When gadolinium niobate (I4_1/amd) is calculated with PBE0, the wavenumber of the lowest-lying optical phonon at the Brillouin zone centre (negative if imaginary) is 93.53 cm-1.
When Al3 Au4 Zn1 (P4/mmm) is calculated with PET-MAD-S 1.6 (machine-learned potential), the volume is 16.1 Å³ per atom.
We ran RPA@r²SCAN on Mo1 Pd1 (Pmma) (remark: doubtful: it includes the strain energy of another functional's geometry) and found that its ΔHf is -0.06 eV per atom.
We ran PET-MAD-S 1.6 (machine-learned potential) on IrB2 (Pmmn) and found that its volume is 9.5 Å³ per atom.
We ran DD-RSH-CAM on strontium stannate (R-3c) and found that its calculated energy band gap is 4.90 eV. Measurements on SrSnO3 (Pnma) find a band gap of 3.9 eV (powder, 295 K, UV-Vis-NIR reflectance).
We ran r²SCAN+D3(BJ)-ATM on Ca1 O16 W4 Zn3 (P2) (remark: doubtful: it includes the strain energy of another functional's geometry) and found that its ΔHf is -2.31 eV per atom.
When MgZn2SeTe2 (P3m1) is calculated with HSE06, the calculated energy band gap is 1.53 eV.
We ran PET-MAD-S 1.6 (machine-learned potential) on At3 K1 Rb2 (P-3m1) and found that its volume is 54.8 Å³ per atom.